GFN1-xTB (tight binding) gives wurtzite InP (P6₃mc, #186) a volume of 26.7 Å³/atom. Measurements on InP (F-43m) find a volume of 25.27 Å³/atom (diffraction).

PBEsol predicts that Cu₂PtNiCo₄ (P2/m, #10) ((1+1) SL) has a DOS near EF (about ±0.4 eV) of 1.208 states/eV per atom, a spin polarization around the Fermi energy of -66.32 % and a maximum site-projected spin moment of 1.707 μ_B.

MACE-MPA-0 (machine-learned potential) predicts that Al₂GaIn₃Sb₃As₃ (Pmm2, #25) ((1+1) SL) has a formation enthalpy of -0.21 eV/atom.

PBE+D3(BJ) predicts that WS₂ (P6₃/mmc, #194) has an average high-frequency dielectric constant of 11.63 and a mean long-wavelength refractive index of 3.410. In the lab, it shows a refractive index of 2.44 (layered, uniaxial, at 1550 nm, along c, spectroscopic ellipsometry). In the lab, WS2 (3R, R3m) shows an electronic permittivity of 6.8 (along c, from reflectance at 0.83 um, at liquid-nitrogen temperature).

PBE predicts that TiHfH₄ (P4/mmm, #123) ((1+1) SL) (remark: doubtful: it includes the strain energy of another functional's geometry) has a formation enthalpy of -0.48 eV/atom.

PBEsol gives Cu₄Ag₂NiCo (P4/nmm, #129) ((2+2) SL) a DOS near EF (about ±0.4 eV) of 0.799 states/eV per atom, a spin polarization around the Fermi energy of -44.53 % and a maximum site-projected spin moment of 1.476 μ_B.

SevenNet-0 (machine-learned potential) gives VNbTa₄N₆ (P-6, #174) ((1+1) SL) an elastic stiffness c44 of 86.13 GPa.

GFN1-xTB (tight binding) predicts that Al₂AsP (P-4m2, #115) ((2+2) SL) has a volume of 21.5 Å³/atom.

PBE+D3(BJ) gives a sheet of Ga2SeS (two layers, turned 180°, S over a hollow) an a-axis lattice constant of 3.693 Å, a mean nearest-neighbor separation of 2.420 Å, a thickness t measured between outermost atomic centres of 12.57 Å and a vertical separation of the two layer centers of 7.826 Å.

rSCAN predicts that TiTa₃ (Cmmm, #65) (remark: doubtful: it includes the strain energy of another functional's geometry) has a formation enthalpy of 0.05 eV/atom.

PBE+D3(BJ) gives a two-dimensional structure of Al₂TeSe (2L, θ = 180°, Se atop Te) (remark: doubtful) an EA of 3.65 eV.

RPBE predicts that ZrTaGe2Si2 (C2) (1 + 1 superlattice) has a DOS near EF (about ±0.4 eV) of 0.284 states/eV per atom.

rev-vdW-DF2 gives a two-dimensional structure of PtS₂ an ionization energy of 6.43 eV.

HSE06 gives a two-dimensional structure of InS (180°-twisted bilayer with S in the hollow position) an EA of 4.32 eV.

HSEsol gives Bi₂Pt₂GdLa (P-4m2, #115) ((1+1) SL) a maximum site-projected spin moment of 6.930 μ_B.

PET-MAD-S 1.6 (machine-learned potential) gives Ag5CuInSn (Pmm2) (1 + 1 superlattice) a compression modulus of 82 GPa.